tetragonal Ba2FeO5 (space group I4mm, tetragonal), ↑↑ spin arrangement
functional: DFT (PBEsol)
magnetic moment per atom: 0.25 Bohr magnetons per atom

tetragonal ZrSnS4 (space group P-4m2, tetragonal), [001] axis strained uniaxially by -1%
functional: r2SCAN meta-GGA
strain energy E_s: 0.404 meV atom⁻¹
σ_uniaxial (tensile > 0): -0.511 GPa

trigonal ZnAs2 (space group P-3m1, trigonal)
functional: SCAN+rVV10
cell volume per atom: 18.3 A^3/atom
lab value: ZnAs2 (P21/c): volume 23.29 Å³/atom (diffraction)

Rb3VSeTe3 (space group R3m)
functional: rSCAN
m_e*: 1.22 m_e

rhombohedral Mn3Fe2Ni2 (space group R3m, rhombohedral)
functional: DFT-LDA
N(E) within ~0.2 eV of E_F: 1.570 states/eV per atom

trigonal Pt2ZnGe2 (space group P-3m1, trigonal), at p = 2 GPa
functional: HSE06 hybrid DFT
cell volume per atom: 16.6 A^3/atom

orthorhombic AgC2N3 (space group Pnma, orthorhombic), +2.4% biaxial strain parallel to (100)
functional: HSE12s
calculated lowest direct bandgap: 5.295 eV

orthorhombic InGaSSe (space group Pmn21, orthorhombic)
functional: r2SCAN meta-GGA
cell volume per atom: 24.4 A^3/atom

Zr3N4 (space group Pnma)
functional: r2SCAN meta-GGA
G_Hill: 96.86 GPa
Young's modulus E in the Hill approximation: 251.2 GPa
ν_H: 0.297
longitudinal sound velocity v_l (polycrystalline): 7.298 km/s
isotropic aggregate V_S: 3.922 km/s
lab value: Zr3N4 (Pnma): Young's modulus 171.5 GPa (film, mean of five paired hardness and modulus readings)

tetragonal BaCeMn2O6 (space group P4/mmm, tetragonal)
functional: DFT (PBEsol)
magnetic moment per atom: 0.78 Bohr magnetons per atom

cubic Mn3Se4 (space group Fd-3m, cubic)
functional: DFT-LDA
remark: not the ground state; doubtful: the result may owe much to the strain of another method's geometry
magnetic moment per atom: 1.86 Bohr magnetons per atom

trigonal Nb3Co8Pt (space group P3m1, trigonal), at p = 12 GPa
functional: r2SCAN meta-GGA
largest on-site spin moment: 1.532 μ_B